Calculated properties

Li$_{3}$POSe$_{3}$ (Cm, no. 8) by r2SCAN -> mean atomic volume 20 A^3/atom
BaNi$_{2}$Sn$_{2}$O$_{7}$ (I4/mmm, no. 139) by SevenNet-0 (machine-learned potential) (remark: not the ground state) -> mean atomic volume 13 A^3/atom
Zr$_{2}$TiIr$_{2}$In$_{3}$ (Amm2, no. 38) by r2SCAN -> mean atomic volume 19 A^3/atom
GeCu$_{3}$ (P6$_{3}$/mmc, no. 194) by PBEsol -> mean atomic volume 12 A^3/atom
CdHgSTe (Pmm2, no. 25) by PBEsol -> mean atomic volume 29 A^3/atom
Sr$_{2}$Ni$_{2}$Ru$_{2}$Si$_{3}$Ge (C2, no. 5) by r²SCAN+rVV10 -> mean atomic volume 17 A^3/atom
TiVMoCo (F$\bar{4}$3m, no. 216) by PBEsol -> mean atomic volume 13 A^3/atom
NiSi$_{2}$ (Fm$\bar{3}$m, no. 225), biaxial ε$_{∥}$ = +0.75%, (110) plane by GFN1-xTB (tight binding) -> mean atomic volume 15 A^3/atom; vs experiment: unstrained NiSi2 (Fm-3m): volume 13.17 Å³/atom (diffraction)
NbWSSe$_{3}$ (P3m1, no. 156), under 8 GPa by optB88-vdW -> mean atomic volume 19 A^3/atom
L10 AuCu (P4/mmm), -2.4% uniaxial strain along [001] by r2SCAN -> mean atomic volume 15 A^3/atom; vs experiment: unstrained AuCu (P4/mmm): volume 14.39 Å³/atom (diffraction)
tetragonal zircon BiVO$_{4}$ (I4$_{1}$/amd, no. 141), +1.6% [100] uniaxial strain by MACE-MPA-0 (machine-learned potential) -> mean atomic volume 15 A^3/atom; vs experiment: unstrained BiVO4 (I41/amd): volume 14.63 Å³/atom (diffraction)
BeMg$_{2}$ZnTe$_{4}$ (P$\bar{4}$2m, no. 111) by PBEsol -> mean atomic volume 29 A^3/atom
InAl$_{3}$Sb$_{4}$ (P3m1, no. 156) by r²SCAN+D3(BJ) -> mean atomic volume 30 A^3/atom
Ti$_{2}$PtAuIn$_{2}$ (P$\bar{6}$m2, no. 187) by HSE06 -> mean atomic volume 18 A^3/atom
CuNCO (P2$_{1}$/m, no. 11) by rev-vdW-DF2 -> mean atomic volume 14 A^3/atom
GeBiSe$_{3}$ (R$\bar{3}$, no. 148) by HSE06+D3(BJ) -> mean atomic volume 26 A^3/atom